{"compound": "fluorite CdF2", "space_group": "Fm-3m, #225", "system": "at 4.5 GPa", "method": "r²SCAN", "V/N [Å^3/atom]": 12.7, "measured": "CdF2 (Fm-3m) at ambient pressure: volume 13.03 Å³/atom (diffraction)"}
{"compound": "tetragonal Na3AsS4", "space_group": "P-421c, #114", "system": "-1.2% biaxial strain in the (100) plane", "method": "MACE-MPA-0 (machine-learned potential)", "V/N [Å^3/atom]": 22.3}
{"compound": "cubic LaTe2", "space_group": "Pa-3, #205", "method": "r2SCAN+D3(BJ)", "V/N [Å^3/atom]": 38.8, "measured": "LaTe2 (P4/nmm): volume 31.74 Å³/atom (diffraction)"}
{"compound": "tetragonal Rb3CrBr6", "space_group": "I4/mmm, #139", "method": "GGA-PBEsol", "V/N [Å^3/atom]": 38.9}
{"compound": "tetragonal NaInClI", "space_group": "P4/mmm, #123", "method": "GGA-PBE", "V/N [Å^3/atom]": 35.8}
{"compound": "orthorhombic Ag2H2PCl", "space_group": "Amm2, #38", "system": "at 3 GPa", "method": "PBE+D3(BJ)", "V/N [Å^3/atom]": 13.5}
{"compound": "Sb2Se2Te", "space_group": "R3m", "system": "+3% biaxial strain in the (0001) plane", "method": "DFT-LDA", "V/N [Å^3/atom]": 28.5, "measured": "unstrained Sb2Se2Te (R3m): volume 28.79 Å³/atom (diffraction)"}
{"compound": "tetragonal Mn2SSe", "space_group": "P4mm, #99", "system": "+0.5% biaxial strain in the (001) plane", "method": "rVV10", "V/N [Å^3/atom]": 21.0}
{"compound": "tetragonal MnFeNi6", "space_group": "P4/mmm, #123", "system": "+1.2% uniaxial strain along [001]", "method": "MACE-MPA-0 (machine-learned potential)", "V/N [Å^3/atom]": 11.3}
{"compound": "VWCrN3", "space_group": "P3m1", "method": "r²SCAN", "remark": "doubtful: the cells may be in different spin or electronic states, so their differences needn't come from the stated change", "V/N [Å^3/atom]": 9.0}
{"compound": "rhombohedral HgGaTe2", "space_group": "R-3m, #166", "method": "PET-OMat-S (machine-learned potential)", "V/N [Å^3/atom]": 27.6}
{"compound": "δ-NbN", "method": "GGA-PBEsol", "V/N [Å^3/atom]": 10.5, "measured": "volume 10.47 Å³/atom (diffraction)"}